DFT results

* GaTe (gallium(II) telluride), arsenic substituting for tellurium (As_Te) in a sheet, 1 out of 18: HSE computed maximum gap around the Fermi energy 1.560 eV, computed E_gap (HOMO-LUMO) 0.392 eV, largest local magnetic moment (spin contribution) 0.205 μB
* Al2GaSb3 (P3m1), (11-20) slab, film thickness 4.4 Å: GGA-PBE mean distance to the closest neighbouring atom 2.644 Å, height difference between the highest and lowest nuclei in the film 2.789 Å, minimum interatomic distance 2.642 Å
* BN (boron nitride) (Fmm2), 2D sheet, 3-layer stack: r²SCAN E_vac − E_VBM 5.93 eV
* TaSiC2 (P63mc), neutral antisite silicon on the carbon sublattice (Si_C) (next to 1 Si and 3 Ta), periodic cell with 32 atoms: GGA-PBEsol DOS within ~0.4 eV of EF 0.312 states/eV per atom
* AlInCu2O4 (C2/m), (010) slab, film thickness 7.7 Å: HSE computed direct gap Eg,dir 1.288 eV
* Al5Ni4Pt (P4/mmm), (110) slab, film thickness 6.1 Å: GGA-PBE vacuum work function 4.61 eV
* MnTe (Fm-3m), (110) surface, 7.9 Å film: GGA-PBEsol (remark: not the ground state) DOS within ~0.2 eV of EF 0.790 states/eV per atom, spin polarisation near the Fermi level -19.35 %, largest local magnetic moment (spin contribution) 4.048 μB
* SnSi5 (C2/m): PET-OMAD-S (machine-learned potential) B0 76 GPa
* α-gallium(III) nitride, (10-10) slab, film thickness 11.2 Å: HSE06@PBE computed band gap 2.65 eV [measured: bulk GaN (hexagonal, P63mc): band gap = 3.4 eV]
* HfZrO4 (P21/m), (010) surface, 7.1 Å film: DFT-LDA conduction band minimum below the vacuum level 2.63 eV
* Ag2PrSi2 (I4/mmm), (100) slab, film thickness 4.2 Å: r²SCAN vacuum work function 3.82 eV
* Al2TiZrSb2 (F222): LAK (remark: doubtful: it includes the strain energy of another functional's geometry) ΔHf -0.29 eV per atom
* ordered Mg0.5Zn0.5Cl2 (C2/m): WC (remark: doubtful) harmonic average of the effective mass of holes over crystal directions 1.335 m_0
* ZnSiO3 (zinc metasilicate) (C2/m), neutral zinc-site vacancy (V_Zn), 30-atom cell, chemical potentials of the pure elements: r2SCAN+rVV10 (remark: doubtful: it includes the strain energy of another functional's geometry) E_form 5.69 eV
* NiCo2Fe3 (P4/mmm): MEAM (force field) lowest optical-branch frequency at the BZ center (negative for an imaginary mode) 149.2 cm⁻¹
* Sb2STe2 (C2/m), (010) slab, film thickness 4.1 Å: GGA-PBE conduction band minimum below the vacuum level 3.66 eV
* Al3CuPtTi (Amm2), zinc substituting for copper (Zn_Cu), dopant: Zn, 25%: GGA-PBEsol DOS within ~0.4 eV of EF 0.480 states/eV per atom
* double perovskite TiLa2MgO6, (010) slab, film thickness 8.4 Å: SevenNet-0 (machine-learned potential) surface energy γ 0.97 J/m2
* ZrNbCN (P4/mmm), (110) surface, 9.1 Å film: GGA-PBE DOS within ~0.2 eV of EF 0.405 states/eV per atom
* HfZrTiGeO8 (I-4), neutral O vacancy (next to 1 Ge), 24-atom cell, from the pure elements: SevenNet-l3i5+D3(BJ) (machine-learned potential) E_form 3.86 eV
* TaHfN2 (P-6m2), (11-20) slab, film thickness 4.6 Å: GGA-PBE surface energy γ 2.31 J/m2
* orthorhombic perovskite calcium manganate, (100) slab, film thickness 8.0 Å: GGA-PBE (remark: not the ground state) surface energy γ 0.96 J/m2
* hcp rhodium metal, (11-20) slab, film thickness 9.5 Å: rev-vdW-DF2 computed band gap 0.00 eV [measured: bulk Rh (Fm-3m): band gap = 0 eV (a metal, no gap)]
* skippenite (Bi2Se2Te) (R-3m), 2D sheet, 1 layer thick: PET-OMat-S+D3(BJ) (machine-learned potential) ΔHf -0.24 eV per atom
* TiSnS4 (Imma), (110) surface, 10.2 Å film: GGA-PBE E_vac − E_VBM 6.27 eV
* alpha-zirconium, (0001) slab, film thickness 12.9 Å: EAM (force field) surface energy γ 1.53 J/m2 [measured: Zr (α (hcp), P63/mmc): mean surface energy = 1.9 J/m²]
* InAl3C2O2 (P3m1): HSE computed band gap 0.00 eV
* RuAl (ruthenium aluminide) (R-3m), neutral ruthenium-site vacancy (V_Ru), biaxially strained by +1% in the (111) plane, supercell of 32 atoms, ruthenium-rich: revPBE (remark: doubtful: it includes the strain energy of another functional's geometry) E_form 1.56 eV
* ZrHfSi2O8 (I-4m2), neutral interstitial hydrogen atom (H_i), 36-atom cell, chemical potentials of the pure elements: r2SCAN+D3(BJ) (remark: doubtful: it includes the strain energy of another functional's geometry) E_form 3.24 eV
* MoHfP2 (Imm2), (010) slab, film thickness 6.8 Å: GGA-PBEsol DOS within ~0.2 eV of EF 0.654 states/eV per atom
* ZrO2 (zirconium dioxide) (Pca21), (100) slab, film thickness 5.3 Å: vdW-DF-cx E_vac − E_VBM 7.15 eV
* PtPBr (P3m1), 2D sheet, 1 layer thick: PET-OMat-S (machine-learned potential) (remark: doubtful: it includes the strain energy of another functional's geometry) ΔHf -0.31 eV per atom